- RuIrCuAg in P4mm: PBEsol volume 14 Å³/atom
- HfZrTi₂O₈ in C222, biaxial ε∥ = -2%, (100) plane: vdW-DF volume 13 Å³/atom
- Sr₂PbO₄ in Pbam, under uniaxial strain of -0.75% in the [100] direction: PET-OMat-S (machine-learned potential) volume 16 Å³/atom [expt.: unstrained Sr2PbO4 (Pbam): volume 15.47 Å³/atom (diffraction)]
- FePt₂Ni in Cmmm, biaxial ε∥ = -1%, (001) plane: PBEsol volume 13 Å³/atom
- chalcopyrite AgGaSe₂: PBEsol volume 24 Å³/atom [expt.: volume 24.26 Å³/atom (diffraction)]
- Zr₄Ta₄SiCN₄ in C222: PBEsol volume 14 Å³/atom
- α-quartz SiO₂: non-SCC DFTB (tight binding) volume 12 Å³/atom [expt.: volume 12.56 Å³/atom (diffraction)]
- TiAl₂ in Cmmm: PBEsol volume 16 Å³/atom [expt.: volume 16.09 Å³/atom (diffraction)]
- Ga₆N₂As₃Sb in P3m1: PET-MAD-S 1.6 (machine-learned potential) volume 20 Å³/atom
- 8H-ZnS in P63mc, at 6 GPa: SevenNet-0+D3(BJ) (machine-learned potential) volume 18 Å³/atom [expt.: ZnS (8-layer polytype, P63mc) at ambient pressure: volume 19.71 Å³/atom (diffraction)]
- Sb2TlP3 in P-6m2: WC volume 28 Å³/atom
- Ge5SiC2 in R3m, -2% biaxial strain in the (0001) plane: PBE volume 17 Å³/atom
- Au₂PdIn in P4/mmm: PET-MAD-S 1.6 (machine-learned potential) volume 18 Å³/atom
- diamond cubic Si in Fd-3m: MS2 volume 20 Å³/atom [expt.: volume 20.02 Å³/atom (diffraction)]
- Zn4SeS3 in P-43m: PET-OMat-S (machine-learned potential) volume 21 Å³/atom
- SnTiO₄ in P6₃: PET-OMat-S (machine-learned potential) volume 25 Å³/atom